Within GGA-PBE, silicon carbide (SiC) (space group R-3m) (+1.6% uniaxial strain along [11-20]) is found to have a cell length a of 3.103 Å, a unit-cell edge length c of 16.01 Å, a density of 2.965 g/cc, a mean nearest-neighbor separation of 1.763 Å, a shortest C–X distance (X in the first shell) of 1.615 Å and a distance from carbon to the furthest atom in its first coordination sphere of 1.615 Å. Experimentally, unstrained SiC (6H, P63mc) has a density of 3.21 g/cm³ (calculated from cell, X-ray). Within SevenNet-0 (machine-learned potential), HfTa3O8 (space group P4/mmm) is found to have a bulk modulus of 251 GPa. Within rigid-ion Morse (force field), cubic BaTiO3 (space group Pm-3m) (started as Pm-3m) is found to have a relative energy vs. the P4mm polymorph of 0.00 meV atom⁻¹. ordered W0.5Mo0.5SSe (space group Cm) (+1.6% uniaxial strain along [010], other dimensions held) was studied in PBE+D3(BJ), where its ε(0) equals 13.4. Within GGA-PBE, Tb3Mn3Sn8 (space group Immm) (remark: 4f levels left out) is found to have a calculated lowest unoccupied minus highest occupied band energy on the Brillouin-zone sampling grid (can exceed the band gap, 0 if smaller than 0.1 eV) of 0.00 eV. HfZrW2Mo2 (space group Imm2) was studied in DFT-LDA, where its DOS near EF (about ±0.2 eV) equals 0.477 states/eV per atom. Within MACE-MPA-0 (machine-learned potential), CaCdFe5Zn5 (space group P3m1) is found to have a lowest optical phonon frequency at Γ (imaginary shown as negative) of 36.01 cm-1. A free-standing 2D crystal of ordered GeS0.5Se0.5 was studied in r2SCAN+rVV10 (remark: doubtful: it relaxed to a cell whose proportions differ from the given one's by over 8%), where its electron effective mass equals 0.43 m_0. AgCuO (space group Cmme) (+2% uniaxial strain along [001]) was studied in GGA-PBEsol, where its total energy per atom referenced to zero strain equals 0.062 meV atom⁻¹ and its stress along the uniaxial loading direction (positive for tension) equals 0.175 GPa. ScAlAs2 (space group P4/mmm) was studied in SevenNet-l3i5 (machine-learned potential), where its heat of formation equals -0.72 eV atom⁻¹. Within GGA-PBEsol, tetragonal chromium monoboride (-1% uniaxial strain along [100]) (remark: doubtful) is found to have a stress along the uniaxial loading direction (positive for tension) of -5.294 GPa. ordered NaBr0.75Cl0.25 (space group Pm-3m) was studied in GW (G₀W₀@PBEsol), where its calculated direct band gap equals 6.934 eV. cubic hafnia was studied in GGA-PBEsol, where its heat of formation equals -3.62 eV atom⁻¹. In the lab, HfO2 (monoclinic, P21/c) shows a formation enthalpy of -1117.6 kJ/mol (298 K, combustion calorimetry). A free-standing 2D crystal of WSSe (-1.2% biaxial strain in its plane) was studied in WC (remark: doubtful), where its ionization potential equals 5.78 eV. Within SevenNet-0+D3(BJ) (machine-learned potential), CaPbSn2O6 (space group P4/mmm) is found to have a lowest optical phonon frequency at Γ (imaginary shown as negative) of -203.1 cm-1. Pt5Rh3 (space group I4/mmm) (-0.5% biaxial strain in the (001) plane) was studied in GGA-PBEsol, where its average volume per atom equals 14.4 Å³/atom. Within GGA-PBE, trigonal Te (space group P3121) is found to have a cell length a of 4.496 Å, a unit-cell edge length c of 5.943 Å and a density of 6.111 g/cc. As measured, it has a = 4.456, c = 5.927 Å (hexagonal A8, 293 K) and a density of 6.24 g/cm³ (hexagonal-rhombohedral, 293 K). Within HSE, ordered SnS0.125Te0.875 (space group Pmmm) (remark: doubtful: the step to a band edge, which was taken from another method's bands, may not hold here) is found to have a calculated bandgap of 0.00 eV. Mg3CdHg2Te6 (space group Pm) was studied in SevenNet-l3i5 (machine-learned potential), where its heat of formation equals -0.57 eV atom⁻¹. Within GGA-PBE, BeZn2 (space group Amm2) (-0.5% biaxial strain in the (100) plane) is found to have an average volume per atom of 12.6 Å³/atom. Within r²SCAN, Ag2CuIn (space group P3m1) is found to have a DOS near EF (about ±0.2 eV) of 0.274 states/eV per atom and a mean Fermi velocity ⟨vF⟩ of 10.85 10⁵ m/s. fcc gold was studied in GGA-PBE, where its DOS near EF (about ±0.2 eV) equals 0.294 states/eV per atom, its mean Fermi velocity ⟨vF⟩ equals 13.23 10⁵ m/s, its Hill-averaged shear modulus GH equals 19.27 GPa, its Young's modulus E in the Hill approximation equals 55.24 GPa, its elastic stiffness constant C11 equals 153.6 GPa and its elastic stiffness constant C12 equals 131.3 GPa. As measured, it has a shear modulus of 28.5 GPa (fcc), a Young's modulus of 79 GPa, a C11 of 192.44 GPa (single crystal, 296.5 K) and a C12 of 157 GPa (single crystal, 298 K, adiabatic). Within GGA-PBE, Rb2HgCrF6 (space group Fm-3m) (remark: doubtful) is found to have a spin polarisation in the vicinity of the Fermi level of 63.55 %. Within PBE+D3(BJ), As8Te9 (space group R-3m) (-1% biaxial strain in the (0001) plane) is found to have a calculated bandgap of 0.00 eV. SrGaSi2 (space group P4/mmm) (at 0.5 GPa) was studied in revPBE, where its DOS near EF (about ±0.2 eV) equals 0.557 states/eV per atom. Cu2AsF (space group P-4m2) was studied in vdW-DF-cx (remark: without LO-TO splitting), where its highest phonon wavenumber at q = 0 (without LO–TO splitting) equals 291 cm-1. Within HSE, ordered Si0.5Ge0.5 (space group Pmma) (-2.4% uniaxial strain along [001], other dimensions held) is found to have a calculated direct band gap of 1.017 eV. Within SevenNet-l3i5+D3(BJ) (machine-learned potential), B2NP (space group P-6m2) (remark: doubtful: it relaxed to a cell whose proportions differ from the given one's by over 8%; without LO-TO splitting) is found to have a highest phonon wavenumber at q = 0 (without LO–TO splitting) of 1198 cm-1. W2SSe3 (space group P3m1) (+1.5% biaxial strain in the (0001) plane, other dimensions held) was studied in PBE+D3(BJ) (remark: without LO-TO splitting), where its highest phonon wavenumber at q = 0 (without LO–TO splitting) equals 405 cm-1. Within GFN1-xTB (tight binding), NiAs-type AlP (space group P63/mmc) is found to have a lowest optical phonon frequency at Γ (imaginary shown as negative) of 148.7 cm-1. Within PET-OMat-S (machine-learned potential), CoCuSn2 (space group P-3m1) (-0.8% biaxial strain in the (11-20) plane) is found to have a total energy per atom referenced to zero strain of 0.939 meV atom⁻¹ and a mean biaxial stress (tension positive) of -1.053 GPa. ordered NbAs0.5P0.5 (space group Pc) (-1% uniaxial strain along [100]) was studied in PET-OMAD-S (machine-learned potential), where its total energy per atom referenced to zero strain equals 1.627 meV atom⁻¹ and its stress along the uniaxial loading direction (positive for tension) equals -3.134 GPa.